DFT results

formula & symmetry & system & functional & result & measured \\
\hline
As$_{4}$LuSc$_{3}$ & #221 & - & r2SCAN & volume 21.2 Å³ per atom & - \\
MgZnGaS3Cl & P21/m & (001) surface & r2SCAN & ionization potential 6.97 eV & - \\
trigonal Ti$_3$C(10$\bar{1}$6) & P$\bar{3}$m1 & - & PBEsol & surface energy 2.11 J/m² & - \\
orthorhombic InTl$_2$Se$_3$(310) & Ibam & - & r2SCAN+rVV10 & surface energy 0.31 J/m² & - \\
Pb6Y2HfSn2Te13 & P-1 & (1-10) surface & r2SCAN+rVV10 & surface energy 0.34 J/m² & - \\
monoclinic TiHf$_{29}$O$_{32}$N$_{18}$ & Cm & - & r2SCAN & volume 13.9 Å³ per atom & - \\
VNiPt2 & I4/mmm & - & r2SCAN & volume 13.5 Å³ per atom & - \\
orthorhombic Ta$_2$TlNaO$_7$ & Imma & - & r2SCAN+rVV10 & shear modulus 94 GPa; Young's modulus 234 GPa & - \\
rhombohedral Mg$_3$B$_4$ & R$\bar{3}$m & - & r2SCAN & volume 11.3 Å³ per atom & - \\
tetragonal SnYb & P4/mmm & - & PBEsol & bulk modulus 53 GPa & - \\
tetragonal Ga$_2$AgTi$_7$ & P4/mmm & - & PBEsol & net moment 0.00 μB per atom & - \\
orthorhombic AlSBr & Pmmn & - & rev-vdW-DF2 & density 2.99 g/cm³; energy above competing phases 155 meV/atom & - \\
K2Y2S3 & R-3m & - & optB86b-vdW & net moment 0.00 μB per atom & - \\
tetragonal VSb$_2$ & I4/mcm & - & r2SCAN & volume 21.4 Å³ per atom & volume 20.18 Å³/atom (293 K, diffraction) \\
Hf7SnO16 & P1 & O vacancy & the study of a defect in HSE06 (with r2SCAN's lattice and size correction) & defect's donor level by HSE06, below the conduction-band bottom 2.29 eV; distance of the anion vacancy's deepest level from a band edge, by HSE06 2.29 eV & - \\
monoclinic BiNaS$_2$ & C2/c & - & r2SCAN+rVV10 & energy of formation -0.88 eV per atom & - \\
triclinic NiN$_2$O$_6$ & P$\bar{1}$ & - & r2SCAN+U+rVV10 & volume 11.8 Å³ per atom & NiN2O6 (Pa-3): volume 10.85 Å³/atom (diffraction) \\
Sc4Co7Ge & P-3m1 & (01-12) surface & r2SCAN & work function 3.31 eV & - \\
Zr2WRe3 & R-3 & (10-11) surface & r2SCAN & surface energy 3.13 J/m² & - \\
triclinic HfTe$_8$Cl$_6$ & P$\bar{1}$ & - & r2SCAN+rVV10 & energy of formation -0.87 eV per atom & - \\
tetragonal In$_5$Rh$_4$Li(210) & P4/m & - & r2SCAN+rVV10 & work function 4.25 eV & - \\
rhombohedral Al$_3$GaLi$_4$O$_8$ & R$\bar{3}$m & - & QSGW & calculated band gap 10.30 eV & - \\
SrNd2Os3Si9 & Cm & - & r2SCAN & shear modulus 61 GPa; Young's modulus 158 GPa & - \\
Mn4Fe10Si4Bi5 & Cmmm & double counting: fixed, kelvin: 600 & r2SCAN+DMFT at 600 K with a fixed double counting, paramagnetic & paramagnet's gap by DMFT 0.0 eV; paramagnet's largest lasting local moment along one axis by DMFT 2.91 μB; largest instantaneous local moment along one axis by DMFT 3.23 μB & - \\
tetragonal Nb$_4$Hf$_2$Ba$_4$O$_{13}$ & I4/mmm & - & r2SCAN & energy of formation -3.11 eV per atom & - \\
monoclinic Cd$_3$AsI$_2$Br & Pm & - & HSE06 & calculated least direct gap 1.86 eV; calculated band gap with spin-orbit coupling 1.79 eV & - \\
trigonal AlSi$_6$ & P$\bar{3}$m1 & - & r2SCAN & calculated band gap 0.00 eV & - \\
rhombohedral In$_3$Mg$_{20}$Ba$_6$ & R$\bar{3}$m & - & r2SCAN & shear modulus 21 GPa; Young's modulus 51 GPa & - \\
monoclinic CuRh$_7$Ge$_8$ & Pm & - & r2SCAN & volume 15.1 Å³ per atom & - \\
monoclinic La$_6$N$_2$H$_4$As$_5$ & C2/m & - & r2SCAN+D4 & net moment 0.00 μB per atom & - \\
SrAcAlTiO6 & P4/nmm & interstitial Au & the study of a defect (r2SCAN, against HSE06's band edges) & defect's formation energy in mid-gap, under the growth that favours it 7.19 eV; mid-gap cost of interstitial Au from its element 7.19 eV & - \\
orthorhombic AlRu$_2$B$_2$ & Cmmm & neutral V$_{\mathrm{Al}}$ & r2SCAN & change of the net moment by a vacancy 0.00 μB & - \\